First-principles data

Crystal  Symmetry  System  Theory  Remark  Result  experiment
Ba4MgZnAs4  I222  -0.75% biaxial strain in the (001) plane  HSE06@PBE  doubtful: the step to a band edge, which was taken from another method's bands, may not hold here  calculated lowest direct bandgap 1.370 eV  -
CrTiNbN3  P3m1  -  TPSS  -  net magnetization 0.38 μB per atom  -
L10 iron palladium  P4/mmm  spins ferromagnetic  PBEsol  -  volume 13.2 Å^3/atom  -
Pb3ZrTi2O9  Pm  -0.5% uniaxial strain along [010]  PBE  doubtful  hole effective mass mh* harmonically averaged over directions 0.521 mₑ  -
B1 zinc monoxide  -  started as rocksalt  AM05  -  volume 9.8 Å^3/atom  ZnO (P63mc): volume = 11.80 Å³/atom (diffraction)
YTaSe4  Cmc2_1  at 1.5 GPa  PBE  -  D(E) averaged from about 0.4 eV below to about 0.4 eV above EF 0.267 states/eV per atom  -
Hf2SnSiO8  Cmm2  -  PBE  -  maximum distance from O to its first-shell neighbors 2.113 Å  -
KBiTi2O6  I-42m  -  PBE  -  E_f -2.31 eV atom⁻¹  -
LaBiFe2O6  R32  -  PBEsol  -  D(E) averaged from about 0.2 eV below to about 0.2 eV above EF 0.544 states/eV per atom; spin polarization near the Fermi level -65.18 %; largest local spin magnetic moment μ_spin 2.682 μ_B  -
Ag4CuInSn2  Pm  -1% biaxial strain in the (010) plane  PET-OMat-S (machine-learned potential)  -  energy difference ΔE with respect to the unstrained lattice 0.746 meV atom⁻¹; average in-plane stress (σxx + σyy)/2 (tensile > 0) -0.583 GPa  -
Tl4AsF  R-3m  -  SevenNet-0 (machine-learned potential)  without LO-TO splitting  ω_max(Γ) 213 cm⁻¹  -
rutile germanium oxide  -  -  PBEsol  -  polycrystalline shear wave velocity 4.683 km s⁻¹; elastic Debye temperature θD 732.6 K  transverse speed of sound = 4.9 km/s (rutile, 298 K), Debye temperature = 870 K (tetragonal)
In2GaAl2P5  Cm  -  GFN1-xTB (tight binding)  -  elastic Debye temperature θD 351.9 K  -
ScTaO4  Cmc21  -  r2SCAN  doubtful  hole effective mass mh* harmonically averaged over directions 1.690 mₑ  -
PtCu2Al3  Fmm2  -  PBEsol  -  E_f -0.33 eV atom⁻¹  -
alpha-Ta5Si3  I4/mcm  +1% biaxial strain in the (110) plane  PBE  -  D(E) averaged from about 0.4 eV below to about 0.4 eV above EF 0.371 states/eV per atom  -
ZrSn3O8  I-42m  -  PET-OMat-S (machine-learned potential)  -  volume 11.9 Å^3/atom  -
GeSi4  R3m  +1.5% uniaxial strain along [11-20]  PBEsol  -  volume 20.7 Å^3/atom  -
LiNbO3-type lithium metatantalate  -  +2.25% biaxial strain in the (0001) plane, other dimensions held  PBEsol  without LO-TO splitting  ω_max(Γ) 892 cm⁻¹  -
GeSi5N8  F-43m  -  r2SCAN  -  calculated VBM–CBM gap 4.11 eV  -
GeSi2N4  P2_1/m  -  LDA  -  a-axis lattice constant 7.711 Å; cell parameter along the b axis 2.955 Å; lattice parameter c 7.749 Å; volumetric mass density 4.000 g/cm³; average nearest-neighbour interatomic distance 1.742 Å; lattice parameter β (conventional cell) 119.6 °  -
CuMg  Pm-3m  +2.25% shear strain between [001] and [110]  PET-OMat-S (machine-learned potential)  -  lowest zone-centre optic mode frequency (negative when imaginary) 224.9 cm⁻¹  -
hexagonal zinc(II) sulfide  -  started as wurtzite  r2SCAN  -  E − E(P63mc) 1.05 meV atom⁻¹  -
tetragonal zirconium oxide sulfide  P4/nmm  -0.75% biaxial strain in the (001) plane  PBE  doubtful  average electronic part of the relative permittivity 10.29; polarization-averaged long-wavelength refractive index 3.208  -
TiSi3O8  C2/m  -  r2SCAN  doubtful: it includes the strain energy of another functional's geometry  E_f -2.96 eV atom⁻¹  -
GaAl2Bi3  P3m1  -  r²SCAN+D3(BJ)  -  volume 31.9 Å^3/atom  -
CdMnO2  R-3m  +0.75% biaxial strain in the (0001) plane  PBE  not the ground state  lattice strain perpendicular to the (0001) planes -0.756 %  -
CuZr  Pm-3m  -  PBE  -  volume 17.5 Å^3/atom  -
zirconium trisulphide (ZrS3)  P2_1/m  -  r²SCAN+D3(BJ)  -  volumetric mass density 3.745 g/cm³; average nearest-neighbour interatomic distance 2.332 Å; a-axis lattice constant 5.134 Å; cell parameter along the b axis 3.633 Å; lattice parameter β (conventional cell) 97.25 °; average of the 8 shortest interatomic distances from the Zr site 2.636 Å  density = 3.82 g/cm³, a = 5.12, b = 3.62, c = 8.98 Å (powder X-ray diffraction, on the paper's own axes)
In4Ga4P5As3  Cm  Cm order with 50% unlike pairs  HSE06@PBE  -  calculated lowest direct bandgap 0.953 eV  -
yttrium orthoniobate (YNbO4)  P-4m2  -  r2SCAN  -  calculated lowest direct bandgap 2.501 eV  YNbO4 (C2/c): optical gap = 4.1 eV (absorbance spectrum)
AlB3N4  C2/m  at 6 GPa  PBE+D3(BJ)  -  calculated lowest direct bandgap 2.014 eV  -